First-principles data

Task: estimate the HSE06+D3(BJ) result for monoclinic NbZr2S3Te3 (Cm).
Answer: N(E) within ~0.2 eV of E_F 0.347 states/eV per atom

Task: estimate the DFT (PBEsol) result for La2PtAu (P4/mmm).
Answer: single-crystal elastic constant C44 14.84 GPa, orientationally averaged unscreened plasma frequency 5.661 eV, free-carrier plasma energy in the ab plane 5.792 eV, c-axis unscreened plasma energy 5.390 eV, direction-averaged ρλ 8.866 10⁻¹⁶ Ω m² and basal-plane resistivity scaling figure of merit (ρ_0λ) 8.307 10⁻¹⁶ Ω m²

Q: What does WC give for damiaoite (PtIn2) (+0.75% strain applied along the [110] axis)?
A: The atomic volume is 22 Å3/atom.
In experiments on unstrained PtIn2 (Fm-3m), the volume is 21.37 Å³/atom (diffraction).

Task: estimate the WC result for tetragonal Hg2PbGeP4 (I-4).
Answer: E_form 0.1 eV per atom

Task: estimate the GW (G0W0 from HSE06) result for tetragonal MgSe (magnesium selenide) (P42/mnm).
Answer: computed E_g 4.6 eV
Experiment gives MgSe (zincblende, F-43m) a band gap of 4.0 eV.

Q: What does LDA+SOC give for cubic ScMnFe4 (F-43m)?
A: The net spin moment is 1.7 μ_B/atom.

Q: What does r²SCAN+rVV10 give for cubic MgZrIrTl (F-43m)?
A: The computed smallest direct gap is 1.287 eV.

Task: estimate the rVV10 result for triclinic ZnAsSe2S (P-1).
Answer: conduction-band effective mass 0.13 m_e